First-principles data

TaAgS<sub>2</sub> [R3m] was studied in r²SCAN, where its average volume per atom equals 18.1 Å³ per atom.
Within r²SCAN, AuAg [P4/nmm] is found to have an average volume per atom of 17.4 Å³ per atom.
CaPdIn [P-62m] was studied in r²SCAN, where its average volume per atom equals 22.5 Å³ per atom.
Within r²SCAN, Sb<sub>2</sub>SeS<sub>2</sub> [P3m1] is found to have an average volume per atom of 26.6 Å³ per atom.
Be<sub>2</sub>Pd<sub>5</sub>Sc [I4/mmm] was studied in PBEsol, where its average volume per atom equals 13.2 Å³ per atom.
ScOBr [Pmmn] was studied in r2SCAN+rVV10, where its average volume per atom equals 20.1 Å³ per atom. Experiment gives ScOBr (Pmmn) a volume of 20.36 Å³/atom (293 K, diffraction).
LiBi(CO3)2 [Pmn21] was studied in r²SCAN, where its average volume per atom equals 11.2 Å³ per atom.
Within r²SCAN, HfRbCsCl<sub>6</sub> [P3m1] is found to have an average volume per atom of 30.2 Å³ per atom.
Within r²SCAN, AgO [I4<sub>1</sub>/acd] is found to have an average volume per atom of 13.1 Å³ per atom. In experiments on AgO (C2/c), the volume is 13.33 Å³/atom (diffraction).
Within r²SCAN, Nb<sub>2</sub>CN [Pmmn] is found to have an average volume per atom of 11.0 Å³ per atom.
Within r²SCAN, Ir<sub>6</sub>GeP<sub>2</sub> [Immm] is found to have an average volume per atom of 14.7 Å³ per atom.
Within r²SCAN, Li3BaZn2 [P-3m1] is found to have an average volume per atom of 23.6 Å³ per atom.
Within r²SCAN, ordered Na<sub>0.5</sub>Li<sub>1.5</sub>Ge [Pnma] is found to have an average volume per atom of 18.1 Å³ per atom.
Tl4SnO4 [I41/a] was studied in r²SCAN, where its average volume per atom equals 25.2 Å³ per atom.
Rb4Na2Zn2O5 [C2/m] was studied in r2SCAN+rVV10, where its average volume per atom equals 18.6 Å³ per atom.
NaTaO2 [P63/mmc] was studied in r²SCAN, where its average volume per atom equals 10.8 Å³ per atom.
Within r2SCAN+rVV10, Na2CuSb [Cmcm] is found to have an average volume per atom of 23.9 Å³ per atom.
Within r2SCAN+rVV10, AlNaTe<sub>2</sub> [C2/c] is found to have an average volume per atom of 29.9 Å³ per atom.
Within r²SCAN, Th<sub>2</sub>O<sub>2</sub>SeS [P4/nmm] is found to have an average volume per atom of 18.5 Å³ per atom.
TlI-type SnS was studied in HSE06+D3, where its average volume per atom equals 22.6 Å³ per atom. When SnS (Pnma) is measured, the volume is 24.31 Å³/atom (diffraction).
Within r2SCAN+rVV10, ordered Ga<sub>0.5</sub>Al<sub>0.5</sub>Cl<sub>3</sub> [P312] is found to have an average volume per atom of 22.6 Å³ per atom.
GaZnYbH [P4/nmm] was studied in r²SCAN, where its average volume per atom equals 15.1 Å³ per atom.
PdSrP [P6<sub>3</sub>/mmc] was studied in r²SCAN, where its average volume per atom equals 22.0 Å³ per atom.
Within r²SCAN, AlOsNaH<sub>6</sub> [R3] is found to have an average volume per atom of 7.9 Å³ per atom.
Rb<sub>2</sub>C<sub>3</sub>O<sub>3</sub> [P-62m] was studied in r²SCAN, where its average volume per atom equals 17.3 Å³ per atom.
Within r²SCAN, Cs2CaSiO4 [Pmn21] is found to have an average volume per atom of 19.1 Å³ per atom.
Na<sub>2</sub>GeTeO<sub>6</sub> [R3] was studied in HSE06, where its average volume per atom equals 12.1 Å³ per atom. Measurements on Na2GeTeO6 (P-31c) find a volume of 11.96 Å³/atom (diffraction).
Within r²SCAN, Pd<sub>4</sub>YLu<sub>5</sub> [P4/mmm] is found to have an average volume per atom of 22.4 Å³ per atom.
Within r²SCAN, BiBr [Cmcm] is found to have an average volume per atom of 36.6 Å³ per atom. As measured, BiBr (C2/m) has a volume of 33.90 Å³/atom (diffraction).
Within r²SCAN, Re2Al3Ge [Amm2] is found to have an average volume per atom of 14.3 Å³ per atom.
AlScC [Cmcm] was studied in r²SCAN, where its average volume per atom equals 14.2 Å³ per atom.
Within r²SCAN, Na2NiRuAs2 [P-4m2] is found to have an average volume per atom of 18.3 Å³ per atom.